Calculated properties

- orthorhombic HoCoGe (space group Pnma): r2SCAN ΔH_f -0.66 eV per atom
- V12AuGa3 (space group Pmmm): PBEsol ΔH_f -0.18 eV per atom
- ErIrGe (space group Pnma): r2SCAN ΔH_f -1.02 eV per atom
- γ-MoC (space group P-6m2): r2SCAN ΔH_f -0.14 eV per atom [experiment: formation enthalpy -8.4 kJ/mol (simple hexagonal, 298 K)]
- tetragonal ZrSiPo (space group P4/nmm): rev-vdW-DF2 ΔH_f -0.65 eV per atom
- AgGe2Te3 (space group P-1): r2SCAN+rVV10 ΔH_f -0.02 eV per atom
- orthorhombic PrGa4 (space group Imma): r2SCAN ΔH_f -0.47 eV per atom
- monoclinic Hg2ZnTe3 (space group Cc): HSE06 ΔH_f -0.39 eV per atom
- BaIr2Ga2 (space group Fddd): r2SCAN ΔH_f -0.65 eV per atom
- monoclinic CuZnScTe3 (space group C2/m): r2SCAN ΔH_f -0.79 eV per atom
- orthorhombic LaEr2Si4 (space group Immm): r2SCAN ΔH_f -0.83 eV per atom
- orthorhombic MgGa2SnN4 (space group Pmn21): r2SCAN ΔH_f -0.56 eV per atom
- orthorhombic Cs2RbAu7 (space group Cmmm): r2SCAN ΔH_f -0.32 eV per atom
- NdZnSbO (space group P4/nmm): HSE06 ΔH_f -1.78 eV per atom
- tetragonal ordered Al2CSe0.5S0.5 (space group I-4): rev-vdW-DF2 ΔH_f -0.57 eV per atom
- monoclinic ZrNi3Ge2 (space group C2/m): r2SCAN+rVV10 ΔH_f -0.56 eV per atom
- rhombohedral Sc6TeO12 (space group R-3): HSE06 ΔH_f -3.20 eV per atom
- Sc6WO12 (space group R-3): HSE06 ΔH_f -3.41 eV per atom [experiment: formation enthalpy -6577.2 kJ/mol]
- monoclinic CaNiRuB2 (space group C2/c): r2SCAN ΔH_f -0.43 eV per atom
- orthorhombic Mg2GaPN4 (space group Pmn21): HSE06 ΔH_f -0.87 eV per atom
- tetragonal CaMn4Al8 (space group I4/mmm): r2SCAN ΔH_f -0.29 eV per atom
- orthorhombic CaGaO(BO3) (space group Ccc2): r2SCAN ΔH_f -2.71 eV per atom
- tetragonal Ni3CuBe2 (space group P4/mmm): r2SCAN+rVV10 ΔH_f -0.29 eV per atom
- clinopyroxene SrCoGe2O6: r2SCAN+U ΔH_f -2.15 eV per atom
- monoclinic Hf6PtC4 (space group C2/m): r2SCAN+rVV10 ΔH_f -0.76 eV per atom
- Cd3MnTe4 (space group Pmm2): r2SCAN+rVV10 ΔH_f -0.52 eV per atom
- Mg2ZnAl3 (space group R-3m): r2SCAN ΔH_f -0.03 eV per atom
- tetragonal Ru2Ge3: r2SCAN ΔH_f -0.32 eV per atom
- orthorhombic Na2Sn2Bi (space group Cmmm): r2SCAN+rVV10 ΔH_f -0.24 eV per atom
- stannite CuZn2InS4 (space group I-42m): vdW-DF-cx ΔH_f -0.66 eV per atom
- tetragonal Ba5Sb3O (space group I4/mcm): r2SCAN ΔH_f -1.65 eV per atom
- orthorhombic zirconium dialuminide (ZrAl2) (space group Cmmm): r2SCAN ΔH_f -0.55 eV per atom [experiment: ZrAl2 (C14 Laves, MgZn2 type (hP12), P63/mmc): formation enthalpy -168.9 kJ/mol, or -0.5835 eV/atom (298 K, solution calorimetry in liquid Al)]